DFT results

compound; space group; case; functional; remark; result; measured
Bi3AsTe3; P2_1/m; -; r2SCAN with spin-orbit coupling; -; signed inversion gap at the r2SCAN level (positive if normal, negative if inverted) 0.26 eV; -
Mg2Pt; I4/mcm; (110) surface; DFT-r2SCAN; -; surface energy per unit area 1.1 J/m^2; -
Li3Ni4CrO8; C2/m; -; DFT-r2SCAN; -; net spin moment 0.3 μ_B/atom; -
ilmenite-type ZnTiO3; R-3; Ag on Zn's site; r2SCAN, against HSE06's band edges; -; "donor level below the CBM 3.20 eV; acceptor charge transition level referenced to the VBM 1.98 eV; deepest defect level measured from the nearest band edge 1.98 eV"; -
Sb16Se21S3; P-1; Cd on Sb's site; r2SCAN+rVV10, against HSE06's band edges; -; "donor level below the CBM 1.20 eV; acceptor charge transition level referenced to the VBM 0.28 eV; deepest defect level measured from the nearest band edge 0.28 eV"; -
NiSi64; R-3m; silver interstitial; the study of a defect (r2SCAN, against HSE06's band edges); -; "E_form (mid-gap Fermi level, growth conditions favoring the defect) 2.29 eV; interstitial formation energy at mid-gap (elemental reference) 2.29 eV"; -
TlHgSe(301); P2_1/c; -; DFT-r2SCAN; perhaps lowered by a distortion; surface energy per unit area 0.1 J/m^2; -
ZrTi2Te; Cmcm; -; DFT-r2SCAN; -; bulk modulus K 115 GPa; -
HgC4N2H4Br2; C2/m; -; DFT-HSE06; -; calculated band gap 3.1 eV; -
MgZnO2; Pmc21; -; DFT-HSE06; -; calculated Eg^dir 3.86 eV; MgZnO2 (alloy, P63mc): band gap = 4.5 eV (film)
Cu2ZrSn; P63/mmc; (21-30) surface; DFT-PBEsol; -; work function 4.6 eV; -
Ni6InTe2; I-4m2; -; r2SCAN+rVV10; -; E_f -0.1 eV per atom; -
GaSi31O64; C2; -; DFT-r2SCAN; the magnetic order is undecided; net spin moment 0.0 μ_B/atom; -
GaVO4; I-4; -; DFT-HSE06; -; calculated band gap 5.0 eV; -
BiScO4; P2/c; -; HSEsol; -; E_f -2.1 eV per atom; -
AgCd2AlS4; Pmn2_1; -; r2SCAN+rVV10; -; net spin moment 0.0 μ_B/atom; -
NiVTe2; P-3m1; -; DFT-r2SCAN; -; mean atomic volume 21 A^3/atom; -
Ba13Nb14O42; P-1; -; DFT-HSE06; -; E_f -2.9 eV per atom; -
FeNi3Be2; P4/mmm; -; DFT-r2SCAN; -; "charge-current spin polarization Pj (majority spin positive) 43 %; smallest principal plasma frequency 5.79 eV; maximum plasma frequency over all directions 6.10 eV; ρλ product 9.8 10⁻¹⁶ Ω m²; ρλ along the best axis 9.7 10⁻¹⁶ Ω m²; ρλ along the worst axis 10.1 10⁻¹⁶ Ω m²"; -
ZrCo7Pd24; Pm-3m; -; DFT-r2SCAN; -; "G 55 GPa; E 150 GPa"; -
Nd2Ir2O7; Fd-3m; no spin; DFT-r2SCAN; -; mean atomic volume 13 A^3/atom; -
ThSc2Fe9; R-3m; (01-18) surface; DFT-r2SCAN; -; work function 3.7 eV; -
Ni4Al3Si(110); Im-3m; nonmagnetic calculation; DFT-r2SCAN; -; surface energy per unit area 1.5 J/m^2; -
Mg4Ti5OsO16; P1; -; DFT-r2SCAN; -; "max. atomic moment 0.95 μ_B; spontaneous magnetization 0.00 T; energy of the lowest non-ferromagnetic order relative to the ferromagnetic state -15 meV per magnetic atom"; -